Q: What does DFT-PBEsol give for wurtzite MgTe in P63mc (+3% biaxial strain in the (10-10) plane)?
A: The calculated lowest direct bandgap is 2.057 eV.
In experiments on unstrained MgTe (β, wurtzite, P63mc), the band gap is 3.49 eV (direct).

Task: estimate the hybrid DFT (HSE06) result for GaAl2N3 in #186 ([1-100]–[0001] shear strain: +5.4%).
Answer: calculated lowest direct bandgap 4.228 eV
In the lab, GaAl2N3 (alloy, P63mc) shows a band gap of 4.87 eV (film, optical transmittance and reflectance).

Task: estimate the DFT-PBEsol result for a sheet of W2MoS3Se3 (in-plane uniaxial ε = +1.2%, ⊥ shortest lattice translation).
Answer: calculated electronic band gap 1.7 eV

Task: estimate the DFT-PBE result for TiMoN2 in P-6m2 (at 6 GPa) (remark: without LO-TO splitting).
Answer: highest optical phonon frequency at Γ 597 cm^-1

Q: What does DFT-PBE give for HfNb2N3 in #164?
A: The V/N is 11 A^3/atom.

Q: What does PET-OMAD-S (machine-learned potential) give for WMo in P2/m?
A: The V/N is 16 A^3/atom.

Q: What does PW91 give for Cd3S2Se in #156?
A: The V/N is 27 A^3/atom.

Task: estimate the PBE+U result for SrGdSi4N7 in P63mc.
Answer: enthalpy of formation -1.4 eV/atom